First-principles data

compound  symmetry  system  functional  volume per atom [A^3/atom]  experiment
B1 SrS  -  -  DFT (PBE)  27.9  volume = 27.27 Å³/atom (diffraction)
SnPdMgCu  F-43m  -  DFT (PBEsol)  16.1  -
SnAg  I41/amd  -  PET-OMAD-S (machine-learned potential)  20.8  -
body-centered cubic K  -  ε_[110] = +1%, uniaxial  MACE-MPA-0 (machine-learned potential)  75.0  unstrained K (Im-3m): volume = 75.62 Å³/atom (diffraction)
Na4I3F  Pm-3m  -  PET-OMAD-S (machine-learned potential)  29.3  -
antifluorite PbMg2  -  -  DFT-LDA  25.5  volume = 26.62 Å³/atom (diffraction)
WTaGe4  P4/mmm  -  PET-MAD-S 1.6 (machine-learned potential)  15.5  -
NbMoN  P3m1  -  PET-OMat-S (machine-learned potential)  13.3  -